Simulation summary

Q: What does HSE06@PBE give for ZnGeN2 (R-3m) (+1.5% biaxial strain in the (10-10) plane, other dimensions held)?
A: The calculated smallest direct gap is 1.949 eV.
Measurements on unstrained ZnGeN2 (Pna21) find a band gap of 3.2 eV.

Task: estimate the PBE0@PBE result for Na2H6SeSO10 (P1).
Answer: calculated smallest direct gap 6.889 eV

Task: estimate the GLLB-SC result for ordered In0.25Al0.75N (Pm).
Answer: calculated smallest direct gap 3.629 eV

Task: estimate the HSE06@PBE result for wurtzite AlN (P63mc) (+2.4% uniaxial strain along [0001]).
Answer: calculated smallest direct gap 5.516 eV
In the lab, unstrained AlN (wurtzite, P63mc) shows a band gap of 6.2 eV (300 K, direct).

Task: estimate the HSE result for BiSb3Te6 (R3m).
Answer: calculated smallest direct gap 0.202 eV
Measurements on BiSb3Te6 (alloy, R-3m) find a band gap of 0.17 eV (FTIR absorption edge).

Task: estimate the LDA result for Ca2AlTaO6 (I4/m).
Answer: calculated smallest direct gap 4.068 eV

Q: What does HSE give for α-GeSe (Pnma)?
A: The calculated smallest direct gap is 1.476 eV.
Experiment gives it a smallest direct gap of 1.15 eV (single crystal, room-temperature absorption).

Task: estimate the GGA-PBE result for WMoSSe3 (P3m1) (-2.25% biaxial strain in the (0001) plane, other dimensions held).
Answer: calculated smallest direct gap 1.634 eV

Task: estimate the GGA-PBEsol result for a 2D sheet of HgPSeS2.
Answer: calculated smallest direct gap 1.683 eV

Q: What does GGA-PBE give for ordered Cd0.5Zn0.5Te (R3m) (-3.6% biaxial strain in the (0001) plane, other dimensions held)?
A: The calculated smallest direct gap is 0.742 eV.

Q: What does optB88-vdW give for tetragonal BiOBr (P4/nmm) (+1.5% uniaxial strain along [100])?
A: The calculated smallest direct gap is 2.210 eV.
As measured, unstrained BiOBr (P4/nmm) has a smallest direct gap of 3.0 eV (293 K, optical absorption).

Task: estimate the HSE result for SrY2Ta2O9 (I4/mmm) (at 4 GPa).
Answer: calculated smallest direct gap 3.763 eV